Computed values

compound & symmetry & case & theory & remark & work function [eV] & experiment \\
\hline
TiVSi4 & Amm2 & (010) surface, 5.2 Å film & BLYP & - & 3.89 & - \\
(11$\bar{2}$0)-oriented LiPd surface & P$\bar{6}$m2, No. 187 & 5.5 Å thick film & GGA-PBE & - & 3.64 & - \\
Co (cobalt) & - & (001) surface slab, thickness t ≈ 9 Å & RPBE & - & 4.48 & - \\
(101)-oriented Sc$_{2}$Co surface & I4/mcm, No. 140 & 10.5 Å thick film & GGA-PBE & - & 3.42 & - \\
GeO$_{2}$ (germania) & I4$_{1}$/amd, No. 141 & (001)-oriented surface, 11.4 Å thick film & GGA-PBEsol & - & 6.66 & GeO2 (rutile, P42/mnm): work function 5.5 eV \\
Hf3CN2 & P6322 & (10-10) surface, 4.7 Å film & GGA-PBEsol & - & 3.85 & - \\
(0001)-oriented LiZn$_{3}$ surface & P6$_{3}$/mmc, No. 194 & 8.7 Å thick film & r²SCAN & - & 4.20 & - \\
Ag$_{3}$Sn & - & (100) surface slab, approximately 7 Å thick, with Cu on the outermost Ag sites & GGA-PBEsol & - & 4.52 & - \\
(10$\bar{1}$0)-oriented ordered Ga$_{0.5}$Al$_{0.5}$ surface & R$\bar{3}$m, No. 166 & 8.4 Å thick film & GGA-PBE & - & 4.04 & - \\
PtAu & P-6m2 & (11-20) surface, 5.6 Å film & r²SCAN & - & 5.27 & - \\
(11$\bar{2}$0)-oriented CoCu surface & P$\bar{6}$m2, No. 187 & 7.5 Å thick film & GGA-PBEsol & - & 3.95 & - \\
(110)-oriented VNiSi surface & F$\bar{4}$3m, No. 216 & 7.8 Å thick film & GGA-PBE & - & 4.77 & - \\
VS2 & P-3m1 & sheet, 2 layers & PBE+D3(BJ) & - & 5.50 & - \\
(100)-oriented WGeSi surface & I4mm, No. 107 & 4.9 Å thick film & GGA-PBEsol & - & 4.85 & - \\
AuCu3-type ScIn3 & Pm-3m & (111) surface, 7.7 Å film & PW91 & - & 3.79 & - \\
2H-TaS2 & P63/mmc & sheet, 1 layer & LDA & - & 6.17 & TaS2 (P63/mmc): work function 5.6 eV \\
C (carbon) & Fmmm, No. 69 & isolated sheet, thickness of 4 layers & SCAN & - & 4.34 & C (graphene monolayer, P63/mmc): work function 4.4 eV (monolayer, UPS) \\
kotulskite (palladium monotelluride) & P6$_{3}$/mmc, No. 194 & (11$\bar{2}$0)-oriented surface, 6.3 Å thick film & GGA-PBE & - & 4.63 & - \\
(110)-oriented PtNi$_{3}$Al$_{4}$ surface & P4/mmm, No. 123 & 10.2 Å thick film & LDA & - & 4.81 & - \\
(110)-oriented PbSi$_{5}$ surface & C2/m, No. 12 & 11.6 Å thick film & GGA-PBE & - & 4.92 & - \\
(11$\bar{2}$0)-oriented ordered In$_{0.5}$Ga$_{0.5}$Te surface & R$\bar{3}$m, No. 166 & 8.5 Å thick film & r²SCAN & - & 4.73 & - \\
(11$\bar{2}$0)-oriented ordered Ta$_{0.5}$Nb$_{0.5}$P surface & P$\bar{6}$m2, No. 187 & 5.0 Å thick film & r²SCAN & - & 4.42 & - \\
HfSnSe2Te2 & - & sheet & GGA-PBEsol & - & 5.55 & - \\
(010)-oriented PtPdGe$_{2}$ surface & Pmc2$_{1}$, No. 26 & 12.5 Å thick film & GGA-PBE & - & 4.73 & - \\
(111)-oriented bcc potassium surface & - & 16.6 Å thick film & GGA-PBE & - & 2.22 & K (A2 (bcc), Im-3m): work function 2.25 eV (photoelectric) \\
(010)-oriented Ca$_{2}$PtZn surface & Amm2, No. 38 & 4.2 Å thick film & GGA-PBE & - & 2.73 & - \\
(001)-oriented rock-salt scandium antimonide surface & - & 17.6 Å thick film & GGA-PBE & - & 4.31 & - \\
ScBi$_{2}$SbTe$_{6}$ & - & lead at the bismuth position ($\mathrm{Pb_{Bi}}$) (site 2 of 2) in a sheet, 1/4 substitution & WC & doubtful & 5.05 & - \\
(10$\bar{1}$1)-oriented mitrofanovite Pt$_{3}$Te$_{4}$ surface & - & 10.3 Å thick film & GGA-PBE & - & 4.83 & - \\
(11$\bar{2}$0)-oriented ZrRuN$_{2}$ surface & R$\bar{3}$m, No. 166 & 6.6 Å thick film & GGA-PBEsol & - & 3.89 & - \\
CrSn$_{2}$ & - & (0001) surface slab, thickness t ≈ 10 Å & GGA-PBE & - & 4.07 & - \\
(001)-oriented Ta$_{2}$NbSi$_{6}$ surface & C222, No. 21 & 6.6 Å thick film & GGA-PBEsol & - & 4.25 & - \\